Calculated properties

crystal	space group	functional	result	measured
BaSrCo4P8	P4/mmm	WC	N(E) within ~0.4 eV of EF 0.583 states/eV per atom	-
full-Heusler Co2FeGa	-	r2SCAN	total magnetic moment per atom 1.29 μB per atom	saturation moment per atom 1.292 μB